Simulation summary

Compound	Space group	Case	experiment	Functional	Least direct gap by G0W0 from HSE06 [eV]	Excess of the least direct gap over the band gap by G0W0 from HSE06 [eV]
Cu2 Ge1 S3	Cmc21	start: HSE06	Cu2 Ge1 S3 (Cc): band gap = 1.59 eV (exciton photoluminescence)	G0W0 from HSE06	1.46	0.00
In2 Se1 Sn1	I-42d	start: HSE06	-	G0W0 from HSE06	0.26	0.00
Ge2 O6 Sn1	P42/mnm	start: HSE06	-	G0W0 from HSE06	4.40	0.00